First-principles data

[GGA-PBEsol] rock-salt lead monoselenide in Fm-3m, no. 225: Voigt–Reuss–Hill shear modulus = 29.13 GPa, Young's modulus E in the Hill approximation = 73.61 GPa, elastic stiffness coefficient c11 = 135.2 GPa, elastic stiffness coefficient c12 = 10.17 GPa, elastic stiffness coefficient c44 = 16.49 GPa [experimental value: shear modulus = 25.9 GPa (clausthalite), Young's modulus = 65.2 GPa (300 K, from measured sound speeds, ultrasonic pulse-echo), C11 = 123.7 GPa (300 K), C12 = 19 GPa (300 K), C44 = 16.42 GPa (rock salt, 195.8 K)]
[GFN1-xTB (tight binding)] monoclinic Ga6P5As in Cm, no. 8: Voigt–Reuss–Hill shear modulus = 37.79 GPa, Young's modulus E in the Hill approximation = 95.41 GPa, ν_VRH = 0.262, empirically predicted hardness H_V = 5.706 GPa, longitudinal wave velocity of the polycrystalline aggregate = 5.451 km s⁻¹, transverse elastic wave velocity in the polycrystal = 3.094 km s⁻¹